DFT results

Task: estimate the PET-MAD-S 1.6 (machine-learned potential) result for In3PSb2 (P3m1, trigonal).
Answer: elastic constant C44 20.09 GPa

Task: estimate the r²SCAN result for Cu3Au-type PtNi3.
Answer: volume 12 Å³/atom

Q: What does r²SCAN give for InAlAsSb (Pmm2, orthorhombic) (lattice fixed to that of InAlPSb)?
A: The density of states within about 0.2 eV of the Fermi level is 0.347 states/eV per atom.

Q: What does PET-OMAD-S (machine-learned potential) give for MoTiS4 (Cmmm)?
A: The lowest optical phonon at the zone centre (negative if imaginary) is 65.33 cm⁻¹.

Task: estimate the PET-MAD-S 1.6 (machine-learned potential) result for HfAgTeSe (R3m, rhombohedral) (external pressure of 8 GPa).
Answer: volume 21 Å³/atom

Task: estimate the GGA-PBEsol result for PbZnSSe (R3m, rhombohedral).
Answer: volume 22 Å³/atom

Task: estimate the LAK result for CrNbCSi (R3m) (at 4.5 GPa).
Answer: density of states within about 0.2 eV of the Fermi level 0.377 states/eV per atom, mean Fermi velocity 4.967 10⁵ m/s, spin polarisation near the Fermi level -11.67 % and largest spin moment on one atom 2.147 μB

Q: What does r²SCAN give for Ba2SbVO6 (P4/mmm, tetragonal)?
A: The magnetic moment is 0.1 μB/atom.

Q: What does rSCAN give for Mg2Zn3O5 (R3m, rhombohedral) (remark: doubtful: it includes the strain energy of another functional's geometry)?
A: The formation energy is -2.2 eV/atom.

Q: What does PET-OMAD-S (machine-learned potential) give for W3Mo5N8 (P-3m1, trigonal)?
A: The formation energy is -0.5 eV/atom.

Q: What does GGA-PBEsol give for Cs2MnS2 (Ibam) (+2% uniaxial strain along [001])?
A: The calculated band gap is 1.2 eV.

Task: estimate the GW (G0W0 from PBE) result for t-zirconia ((110) biaxial strain, ε = -1.5%).
Answer: calculated band gap 5.4 eV
When unstrained ZrO2 (tetragonal, P42/nmc) is measured, the band gap is 5.8 eV.

Task: estimate the GGA-PBE result for Ag (silver) (Im-3m, cubic).
Answer: volume 18 Å³/atom
Experiment gives Ag (Fm-3m) a volume of 17.05 Å³/atom (293 K, diffraction).

Q: What does GGA-PBE give for Cu2InAlO4 (P2/m, monoclinic) ((001) biaxial strain, ε = -2.4%)?
A: The lattice constant a is 5.343 Å, the lattice constant b is 3.029 Å, the lattice constant c is 6.084 Å, the density is 5.879 g/cm³, the mean distance to the nearest neighbour is 1.908 Å and the shortest distance from O to its first shell of neighbours is 1.857 Å.

Q: What does r²SCAN give for Li2CdSnS4 (I-42m)?
A: The calculated band gap is 2.4 eV.
Experiment gives Li2CdSnS4 (orthorhombic, Pmn21) a band gap of 3.26 eV.

Q: What does GGA-PBEsol give for zinc-blende gallium bismuthide (F-43m, cubic) (-1.6% [001] uniaxial strain) (remark: doubtful: the k-mesh, or the interpolation on it, may be too coarse)?
A: The density of states within about 0.2 eV of the Fermi level is 0.109 states/eV per atom.